formula	symmetry	case	measured	method	remark	result
In5SnSb3Te	P1	(03-1) surface	-	r2SCAN+rVV10	-	surface energy σ 0.53 J/m2
CaFe6Ga6	Immm	(010) surface	-	DFT (r2SCAN)	-	surface energy σ 1.40 J/m2
KCu<sub>2</sub>NbS<sub>4</sub>	Ama2	light: 520, lifetime: 1, gap: HSE06, bands: semilocal, shift: -0.53	-	a photovoltaic cell's simulation (drift-diffusion from r2SCAN+rVV10 and HSE06, with an input set by hand)	with an input set by hand	η<sub>PV</sub> (520 nm laser illumination) 31.4 %; Voc (520 nm laser) 1.55 V; short-circuit current per unit incident power under 520 nm laser illumination 305 mA/W; J–V curve fill factor at a laser wavelength of 520 nm 66 %
Pr3Ge2Si2	Immm	(100) surface	-	DFT (r2SCAN)	-	surface energy σ 0.87 J/m2
CdBeS<sub>2</sub>	I-42d	-	-	r2SCAN+rVV10	-	shear modulus of elasticity 35 GPa; elastic modulus 91 GPa
CsCl-type SmCd	-	-	-	DFT (r2SCAN)	-	bulk modulus K 56 GPa
LaAu	Pnma	-	-	DFT (r2SCAN)	-	ΔH<sub>f</sub> -0.90 eV atom⁻¹
HfMnAl	Imma	-	-	DFT (r2SCAN)	-	bulk modulus K 108 GPa
Na6TeO6	P21/c	-	-	diffusion Monte Carlo on cohesion (with LDA's fixed nodes)	-	cohesive energy E<sub>coh</sub> from diffusion quantum Monte Carlo 3.51 eV atom⁻¹
NaCdVO<sub>4</sub>	Cmcm	-	volume = 13.19 Å³/atom (diffraction)	DFT (r2SCAN)	-	cell volume per atom 13.4 Å3/atom
Sr3Si2As4	C2/c	-	-	r2SCAN+rVV10	-	crystallographic density D<sub>x</sub> 4.27 g cm⁻³; E<sub>compound</sub> − E<sub>competing</sub> phases -55 meV/atom; E<sub>coh</sub> 4.09 eV atom⁻¹
Li<sub>2</sub>BeI<sub>4</sub>	I-4	-	-	r2SCAN+rVV10	-	magnetization M 0.00 μB/atom
Zn5Se4S	R3m	-	-	AMSET (on r2SCAN's bands)	-	electron mobility in the cell 411.0 cm2/V·s; hole mobility μ<sub>p</sub> in the solar cell 51.3 cm2/V·s
Y<sub>4</sub>BiTe<sub>3</sub>	I4/mmm	(100)-oriented surface	-	r2SCAN+rVV10	-	workfunction 2.92 eV
beta-bismuth monoiodide	C2/m	(10-1)-oriented surface	-	r2SCAN+rVV10	-	surface energy σ 0.19 J/m2
magnesium scandium sulfide (MgSc<sub>2</sub>S<sub>4</sub>)	Fd-3m	-	-	r2SCAN+rVV10	-	bulk modulus K 78 GPa
La<sub>5</sub>V<sub>2</sub>O<sub>12</sub>	C2/m	-	-	hybrid DFT (HSE06)	the magnetic order is undecided	largest local moment 0.42 Bohr magnetons; saturation magnetization 0.00 T; E(lowest non-FM order) − E(FM) 0.0 meV per magnetic atom
RaPd<sub>3</sub>P<sub>2</sub>	C2/m	(001)-oriented surface	-	DFT (r2SCAN)	-	workfunction 1.60 eV
YV6Sn4Sb2	P6/mmm	no spin	-	DFT (r2SCAN)	-	crystallographic density D<sub>x</sub> 7.73 g cm⁻³; E<sub>coh</sub> 4.13 eV atom⁻¹; electronic DOS g(E<sub>F</sub>) 0.92 per eV per atom
Rb2Pb2S3	I213	-	-	hybrid DFT (HSE06)	-	calculated energy gap 2.12 eV
D0a NbNi<sub>3</sub>	-	-	-	DFT (r2SCAN)	-	magnetization M 0.00 μB/atom
layered lithium niobite	-	-	-	G₀W₀@r2SCAN (with r2SCAN's spin-orbit coupling added)	-	calculated minimum direct band gap (G0W0+SOC) 2.38 eV; smallest vertical gap minus band gap by single-shot GW including spin-orbit effects 0.00 eV
Ti2MoAu	Fm-3m	-	-	DFT (r2SCAN)	-	bulk modulus K 180 GPa
CoPt<sub>3</sub>O<sub>6</sub>	Cmmm	(021)-oriented surface	-	DFT (r2SCAN)	-	ionisation energy 5.98 eV